| Formula | Space group | Theory | Formation energy from the elements [eV atom⁻¹] | lab value |
|---|---|---|---|---|
| La6BiAs3P2 | #12 | r²SCAN+rVV10 | -1.71 | - |
| O-form P2O5 | - | r2SCAN | -2.11 | formation enthalpy -3096 kJ/mol for P4O10, or -2.292 eV/atom (orthorhombic, 298 K) |
| Y2O2(CO3) | #15 | r2SCAN | -3.09 | - |
| BaRhSn | P213 | r2SCAN | -0.64 | - |
| Ta3Mo | #65 | r2SCAN | -0.09 | - |
| K2LiSnCl5 | #36 | r²SCAN+rVV10 | -1.83 | - |
| Sr3Au8 | #71 | r2SCAN | -0.65 | - |
| Na3AmF8 | #139 | r2SCAN | -3.09 | - |
| KAuTe2 | #127 | r²SCAN+rVV10 | -0.58 | - |
| In2VBr4 | #55 | r²SCAN+U+rVV10 | -0.92 | - |
| Nb3Mn3C | #109 | r2SCAN | -0.27 | - |
| Sr2SiTe2Se2 | P21/m | r²SCAN+rVV10 | -1.42 | - |
| rock-salt RbI | Fm-3m | r²SCAN+rVV10 | -1.71 | formation enthalpy -328 kJ/mol (298 K) |
| CaAg2SiTe4 | #23 | r²SCAN+rVV10 | -0.47 | - |
| Pd6Ag2Sn | #12 | r2SCAN | -0.23 | - |
| Co4GaSb12 | Im-3 | r2SCAN | -0.07 | - |
| Ba8IrAu3 | #21 | r2SCAN | -0.50 | - |
| Y5Sn3 | #140 | r2SCAN | -0.82 | Y5Sn3 (P63/mcm): formation enthalpy -582.4 kJ/mol, or -0.7545 eV/atom (calorimetry) |
| La7PN5 | #63 | r2SCAN | -1.47 | - |
| YTi2Al20 | #227 | r2SCAN | -0.23 | - |
| Ca2Y2Pt3 | #166 | r2SCAN | -1.07 | - |
| La2Pt9Zn | #65 | r2SCAN | -0.87 | - |
| Ba4CaSn3O12 | #229 | r2SCAN | -2.40 | - |
| K2AcNb2O7 | #139 | r2SCAN | -2.95 | - |